We ran HSE06 hybrid DFT on ordered Al0.8Ga0.2P0.6As0.4(010) (Cm, No. 8) (3.9 Å thick film) and found that its calculated smallest direct gap is 2.864 eV.

When a Nb substitutional on Ga (NbGa) in α-Ga2O3 (R-3c, No. 167) (substituted fraction x = 1/16) is calculated with SCAN+rVV10, the net spin moment of the cell is 1.925 μB and the largest spin moment on one atom is 1.437 μB.

When an Ag substitutional on Cu (AgCu) in KNa2Cu3P2 (R-3m, No. 166) (substituted fraction x = 1/12) is calculated with r2SCAN meta-GGA (remark: doubtful), the lattice constant c is 19.49 Å.

We ran HSE06 hybrid DFT on Nb5Bi(100) (Cmmm, No. 65) (4.6 Å thick film) (remark: doubtful) and found that its density of states within about 0.2 eV of the Fermi level is 0.601 states/eV per atom.

We ran HSE06 hybrid DFT on Y3Sc7 (C2/m, No. 12) and found that its density of states within about 0.2 eV of the Fermi level is 1.479 states/eV per atom.

We ran r2SCAN meta-GGA on a Si substitutional on Se (SiSe) in wurtzite CdSe (substituted fraction x = 1/18) and found that its substitution energy is 4.31 eV.

We ran HSE06 hybrid DFT on a Mo substitutional on Co (MoCo) in Co2AlSi2 (P-3m1, No. 164) (dopant: Mo, 16.7%) and found that its density of states within about 0.4 eV of the Fermi level is 0.324 states/eV per atom.

When EuCd2Sb2 (P-3m1) is calculated with MS-B86bl (remark: doubtful: it includes the strain energy of another functional's geometry), the formation energy is -0.51 eV/atom.

When TiRh2Sn (Immm, No. 71) is calculated with SG4, the density of states within about 0.4 eV of the Fermi level is 0.604 states/eV per atom.

When In3As2P (Cmc21, No. 36) is calculated with PET-OMat-S+D3(BJ) (machine-learned potential), the shear modulus (Hill average) is 26.85 GPa, the Young's modulus (Hill average) is 69.38 GPa, the highest zone-centre vibration of the computed cell is 314.5 cm⁻¹, the energy of mixing from InP and InAs in the P63mc structure is 2.346 meV/atom, the Poisson's ratio (Hill average) is 0.292 and the Vickers hardness (empirical estimate) is 4.055 GPa.

When ZrO2I2 (P-1, No. 2) is calculated with TASK, the calculated band gap is 3.10 eV.

When a Te substitutional on S (TeS) (site 2 of 4) in a sheet of TaMo3S4Se4 (substituted fraction x = 1/12) is calculated with r2SCAN+SOC (remark: doubtful), the work function is 5.46 eV.

We ran GGA-PBEsol on a Te substitutional on P (TeP) in ordered In0.4Al0.6P0.2As0.8 (P1, No. 1) (substituted fraction x = 1/4) and found that its substitution energy is 1.10 eV.

When MnNiSe2S2 (Cm, No. 8) is calculated with rev-vdW-DF2, the density is 5.319 g/cm³, the mean distance to the nearest neighbour is 2.328 Å, the lattice constant a is 11.80 Å, the lattice constant b is 3.432 Å, the lattice constant c is 5.987 Å and the β of the conventional cell is 120.2 °.

When Ta3C2 (R-3m, No. 166) is calculated with r2SCAN meta-GGA, the volume is 12.7 Å³/atom.

We ran SevenNet-l3i5 (machine-learned potential) on F substituting for O (next to 1 Ga and 2 Ta) in GaTaO4 (Cmmm) (1 in 16) and found that its substitution energy is -0.16 eV.

We ran r2SCAN meta-GGA on a neutral Cu vacancy defect (VCu) (next to 2 Cu, 3 In and 4 Sn) in Cu4In3Sn (Pmm2, No. 25) (32-site supercell) and found that its mean outward shift of the defect site's first shell of neighbours is -0.027 Å and its largest shift of a host atom is 0.078 Å.

We ran r2SCAN meta-GGA on Mn15RuN16 (Im-3m, No. 229) (remark: not the ground state) and found that its density of states within about 0.4 eV of the Fermi level is 0.395 states/eV per atom, its spin polarisation near the Fermi level is 46.29 % and its largest spin moment on one atom is 3.546 μB.

We ran r2SCAN meta-GGA on ordered Ga0.6Al0.4P0.4Sb0.6(010) (Cm, No. 8) (4.1 Å thick film) and found that its ionization potential is 5.41 eV.

When a Mn substitutional on Nb (MnNb) in Ti2NbRu6Al3 (P-3m1, No. 164) (substituted fraction x = 1/4) is calculated with r2SCAN meta-GGA (remark: doubtful), the net spin moment of the cell is 2.289 μB.

We ran SevenNet-0 (machine-learned potential) on Si substituting for Zn (site 2 of 5) in ZnS (Cm) (1 in 15) and found that its substitution energy is 1.99 eV.

When a Nb substitutional on Ta (NbTa) in TaWN (P4/nmm, No. 129) (substituted fraction x = 1/8) is calculated with DFT-LDA, the density of states within about 0.4 eV of the Fermi level is 0.271 states/eV per atom.

When Hf2NbIr9 (P-3m1) is calculated with AM05, the volume is 14.8 Å³/atom.

We ran DFT-LDA on NiGeP3 (Cc) and found that its density of states within about 0.4 eV of the Fermi level is 0.298 states/eV per atom.

We ran r2SCAN meta-GGA on A15 Cr3Ir and found that its lattice constant a is 4.611 Å. As measured, it has a = 4.685 Å (experimental value quoted from ICSD 102780).

We ran TASK on a freestanding sheet of Ca2CdI6 (P-31m, No. 162) (thickness of 2 layers) and found that its ionization potential is 7.19 eV.

When ZrTi3C2S2 (P3m1) is calculated with r2SCAN+SOC, the density of states within about 0.4 eV of the Fermi level is 0.292 states/eV per atom.

We ran SevenNet-l3i5 (machine-learned potential) on Ag2AuGaF6 (C2/m) and found that its lowest optical phonon at the zone centre (negative if imaginary) is 36.73 cm⁻¹.

When ordered Mg0.5Hg0.5Se(110) (I-42d, No. 122) (10.6 Å thick film) is calculated with LAK (remark: doubtful: it includes the strain energy of another functional's geometry), the surface energy is 0.38 J/m2.

We ran HSE06 hybrid DFT on the (110) surface of Y2CuGa (P4/mmm) (12.1 Å film) and found that its work function is 3.48 eV.

We ran r2SCAN meta-GGA on Co3IrGa4 (Pmmm) and found that its volume is 12.3 Å³/atom.

When a neutral Sc interstitial in Sc2TiGa9 (P4/mmm) (24-atom cell, from the pure elements) is calculated with GGA-PBEsol, the formation energy is 2.90 eV.